formula; symmetry; case; theory; remark; result; experiment
ordered Cd0.125Hg0.5Zn0.375Te; Cm, No. 8; -; DFT-r2SCAN; -; "cell parameter a 7.824 angstrom; lattice constant b 4.517 angstrom; unit-cell parameter c 29.80 angstrom"; -
pyrite-type ruthenium dioxide; -; Si_O, 6.25% Si; DFT-r2SCAN; -; "cell parameter a 4.909 angstrom; mean dopant–neighbour distance over the 3 closest atoms 2.064 angstrom; volumetric strain based on volume per atom 4.450 %"; -
Zr6C2N; P-31m, No. 162; Ti_Zr, 1 in 18; DFT-r2SCAN; doubtful: the cells may differ in a second way, such as a distortion that only some of them made, so their differences needn't come from the stated change; cell parameter a 5.723 angstrom; -
UMnO4; Imma; -; DFT-PBEsol; -; "cell parameter a 6.591 angstrom; lattice constant b 6.882 angstrom; unit-cell parameter c 6.482 angstrom"; a = 6.645, b = 6.983, c = 6.749 Å (on the paper's own axes)
ordered GeSb2S1.5Te2.5; Cm, No. 8; Cu_Ge (site 2 of 2), 1 in 6; r2SCAN+rVV10; -; "cell parameter a 7.101 angstrom; lattice constant b 4.108 angstrom; unit-cell parameter c 26.71 angstrom; mean dopant–neighbour distance over the 6 closest atoms 3.109 angstrom; volumetric strain based on volume per atom -1.022 %"; -
germanium; P-3m1, No. 164; vanadium substitutional, 1 in 36; DFT-r2SCAN; -; "cell parameter a 4.001 angstrom; unit-cell parameter c 6.620 angstrom; mean dopant–neighbour distance over the 4 closest atoms 2.482 angstrom; volumetric strain based on volume per atom 0.675 %"; -
Pd2NiAg3Sn2; Pm, No. 6; -; DFT-r2SCAN; -; "cell parameter a 4.957 angstrom; lattice constant b 4.607 angstrom; unit-cell parameter c 5.836 angstrom"; -
SnP2O6F2; P-3; Si substituting for P, 1 in 6; r2SCAN+D3(BJ); -; "cell parameter a 5.058 angstrom; unit-cell parameter c 6.618 angstrom; mean dopant–neighbour distance over the 4 closest atoms 1.599 angstrom; volumetric strain based on volume per atom 1.414 %"; -
Ti2MnSe6; C2/m; V substituting for Ti, 1 in 6; r2SCAN+rVV10; -; "cell parameter a 13.50 angstrom; lattice constant b 3.525 angstrom; unit-cell parameter c 8.616 angstrom; mean dopant–neighbour distance over the 6 closest atoms 2.524 angstrom; volumetric strain based on volume per atom -1.032 %"; -
Sr2ScPt4Zn3; C222, No. 21; -; DFT-r2SCAN; -; "cell parameter a 6.011 angstrom; lattice constant b 6.014 angstrom; unit-cell parameter c 11.16 angstrom"; -
Ti4C2SbP; P-6m2, No. 187; -; DFT-r2SCAN; -; "cell parameter a 3.208 angstrom; unit-cell parameter c 12.32 angstrom"; -
Ta4W5; I4/mmm, No. 139; substitutional vanadium on the tungsten site (next to 8 W), 1 in 15; DFT-r2SCAN; -; "cell parameter a 9.657 angstrom; unit-cell parameter c 3.209 angstrom; mean dopant–neighbour distance over the 8 closest atoms 2.774 angstrom; volumetric strain based on volume per atom -0.425 %"; -
InGaAlSb3; P2, No. 3; Ti_In, 1 in 4; DFT-r2SCAN; -; "cell parameter a 6.246 angstrom; lattice constant b 6.346 angstrom; unit-cell parameter c 9.847 angstrom; mean dopant–neighbour distance over the 4 closest atoms 2.732 angstrom; volumetric strain based on volume per atom -0.679 %"; -
V3C; Cmcm; Ta substituting for V (15-fold site), 1 in 18; DFT-r2SCAN; -; "cell parameter a 2.997 angstrom; lattice constant b 8.540 angstrom; unit-cell parameter c 6.826 angstrom; mean dopant–neighbour distance over the 15 closest atoms 2.708 angstrom; volumetric strain based on volume per atom 1.829 %"; -
Ca5Ag; P4/mmm, No. 123; -; DFT-r2SCAN; -; "cell parameter a 3.813 angstrom; unit-cell parameter c 15.16 angstrom; density 2.322 g/cm3; average distance from each atom to its closest neighbor 3.517 angstrom; minimum distance between any two atoms 3.220 angstrom"; -
RhCu2Al3; P4/mmm; Ge substituting for Al (next to 6 Al, 4 Cu and 4 Rh), 1 in 12; DFT-r2SCAN; -; "cell parameter a 3.033 angstrom; unit-cell parameter c 8.568 angstrom; mean dopant–neighbour distance over the 14 closest atoms 2.760 angstrom; volumetric strain based on volume per atom 0.642 %"; -
VMn2As; Fm-3m, No. 225; -; DFT-PBEsol; -; "cell parameter a 5.655 angstrom; density 8.658 g/cm3; average distance from each atom to its closest neighbor 2.449 angstrom; minimum distance between any two atoms 2.449 angstrom"; -
Y3Zn; Cmmm, No. 65; -; DFT-r2SCAN; -; "cell parameter a 5.056 angstrom; lattice constant b 5.061 angstrom; unit-cell parameter c 8.832 angstrom; density 4.880 g/cm3; average distance from each atom to its closest neighbor 3.202 angstrom; mean nearest-neighbour (NN) distance of zinc for a coordination number of 8 3.077 angstrom"; -
Sc2Te3; P-1; Bi substituting for Te (4-fold site), 1 in 18; DFT-PBEsol; -; "cell parameter a 4.039 angstrom; lattice constant b 7.103 angstrom; unit-cell parameter c 10.24 angstrom; mean dopant–neighbour distance over the 4 closest atoms 2.960 angstrom; volumetric strain based on volume per atom -0.142 %"; -
In4Ga4P7As; Cm; Mg substituting for In (site 3 of 4), 25% Mg; DFT-r2SCAN; -; "cell parameter a 13.52 angstrom; lattice constant b 3.986 angstrom; unit-cell parameter c 13.91 angstrom; mean dopant–neighbour distance over the 4 closest atoms 2.505 angstrom; volumetric strain based on volume per atom -0.895 %"; -
spinel magnesium orthosilicate; -; Mn_Si, 1 in 8; DFT-r2SCAN; -; "cell parameter a 8.092 angstrom; mean dopant–neighbour distance over the 4 closest atoms 1.798 angstrom; volumetric strain based on volume per atom 1.153 %"; -
ordered Ga0.625Al0.375As0.125Sb0.875; Pmm2, No. 25; Sn_Al (site 2 of 3), 1 in 6; DFT-r2SCAN; -; "cell parameter a 4.352 angstrom; lattice constant b 8.783 angstrom; unit-cell parameter c 12.08 angstrom; mean dopant–neighbour distance over the 4 closest atoms 2.825 angstrom; volumetric strain based on volume per atom 2.099 %"; -
CrPd9Ag2; P4/mmm, No. 123; Mo_Cr, 1 in 4; DFT-PBEsol; not the ground state; "cell parameter a 3.899 angstrom; unit-cell parameter c 11.65 angstrom; mean dopant–neighbour distance over the 12 closest atoms 2.703 angstrom; volumetric strain based on volume per atom 0.340 %"; -
ordered In0.5Al0.5P; Aem2, No. 39; Pb_In (site 1 of 2), 1 in 8; DFT-r2SCAN; -; "cell parameter a 8.108 angstrom; lattice constant b 8.053 angstrom; unit-cell parameter c 11.38 angstrom; mean dopant–neighbour distance over the 4 closest atoms 2.694 angstrom; volumetric strain based on volume per atom 1.233 %"; -